{"compound": "VNbO₄", "space_group": "P-4m2", "method": "DFT-r2SCAN", "remark": "doubtful", "electronic density of states near the Fermi level (within about 0.2 eV) [states/eV per atom]": 0.070, "spin polarisation of the electronic states near the Fermi level [%]": 72.93}
{"compound": "Pt3NiGe2Si2", "space_group": "Pm", "method": "WC", "electronic density of states near the Fermi level (within about 0.2 eV) [states/eV per atom]": 0.282}
{"compound": "ordered AlTe₀.₂₅Se₀.₂₅S₀.₅", "space_group": "P3m1", "system": "+1% biaxial strain parallel to (0001)", "method": "SevenNet-l3i5+D3(BJ) (machine-learned potential)", "volume per atom [Å3/atom]": 25.1}
{"compound": "AuAgSn₃", "space_group": "C2", "method": "DFT (LDA)", "remark": "doubtful: it includes the strain energy of another functional's geometry", "formation energy [eV/atom]": -0.03}
{"compound": "CaB2SnO6", "space_group": "R-3", "system": "at 6 GPa", "method": "DFT-PBEsol", "hole effective mass m_h* harmonically averaged over directions [m0]": 2.337}
{"compound": "TiGeO₄", "space_group": "Cmmm", "method": "DFT-r2SCAN", "theoretical direct band gap [eV]": 1.682}
{"compound": "KBr", "space_group": "Fm-3m", "system": "cell parameters taken from KI", "measured": "unstrained KBr (Fm-3m): band gap = 7.4 eV", "method": "DFT-PBE", "theoretical energy gap [eV]": 4.00}
{"compound": "Sc5AlN6", "space_group": "C2/m", "system": "+0.5% uniaxial strain along [100]", "method": "DFT-PBE", "remark": "doubtful: the gap is so narrow that the bands may be inverted", "hole effective mass m_h* harmonically averaged over directions [m0]": 0.382}
{"compound": "Ga₅AlN₆", "space_group": "Cm", "method": "DFT (LDA)", "remark": "doubtful: it includes the strain energy of another functional's geometry", "formation energy [eV/atom]": -0.94}
{"compound": "ScInO3", "space_group": "R3c", "method": "DFT-PBEsol", "formation energy [eV/atom]": -2.59}
{"compound": "PbZnSeTe", "space_group": "R3m", "method": "DFT-PBE", "density [g/cc]": 5.886, "average nearest-neighbor distance [Å]": 2.720, "a [Å]": 4.207, "cell length c [Å]": 26.45, "mean Pb-site bond distance (CN = 4) [Å]": 3.151}
{"compound": "Mn₂FeNi", "space_group": "P4/mmm", "system": "-1.5% biaxial strain parallel to (100)", "method": "DFT-PBEsol", "total magnetic moment per atom [μB per atom]": 1.82}
{"compound": "InGa₂PSb₂", "space_group": "I-4m2", "method": "DFT-r2SCAN", "volume per atom [Å3/atom]": 27.6}
{"compound": "YGaN₂", "space_group": "P-4m2", "method": "DFT-PBEsol", "static dielectric constant ε_0": 13.5}
{"compound": "Na₂PtO₆", "space_group": "R-3", "system": "pressure: 3 GPa", "method": "DFT-PBE", "remark": "doubtful", "electron effective mass [m0]": 1.17}
{"compound": "AgSbCl₄", "space_group": "C2/m", "method": "PBE+D3(BJ)", "remark": "doubtful", "hole effective mass m_h* harmonically averaged over directions [m0]": 2.158}
{"compound": "AgC6", "space_group": "P6/mmm", "method": "DFT-PBEsol", "theoretical energy gap [eV]": 0.00}
{"compound": "Nb2W2Mo", "space_group": "I4/mmm", "system": "+1.5% biaxial strain in the (001) plane", "method": "PET-OMat-S (machine-learned potential)", "elastic strain energy [meV per atom]": 9.252, "average of the two in-plane principal stresses (tension taken as positive) [GPa]": 5.777}
{"compound": "ZrMoTe₄", "space_group": "P-6m2", "method": "DFT (LDA)", "volume per atom [Å3/atom]": 26.0}
{"compound": "WReO₆", "space_group": "P4/mmm", "system": "pressure: 7.5 GPa", "method": "DFT-PBE", "theoretical energy gap [eV]": 0.00}
{"compound": "Sn₃CdO₄", "space_group": "C2/m", "method": "DFT (LDA)", "remark": "doubtful: it relaxed to a cell whose proportions differ from the given one's by over 8%", "hole effective mass m_h* harmonically averaged over directions [m0]": 0.636}
{"compound": "AlB₃P₄", "space_group": "Imm2", "method": "GFN1-xTB (tight binding)", "volume per atom [Å3/atom]": 18.8}
{"compound": "NaLaTi₂O₆", "space_group": "Imm2", "method": "DFT-PBE", "formation energy [eV/atom]": -3.05}
{"compound": "InSbSeTe₂", "space_group": "R3m", "system": "-1.5% biaxial strain parallel to (0001)", "method": "PBE+D3(BJ)", "volume per atom [Å3/atom]": 28.7}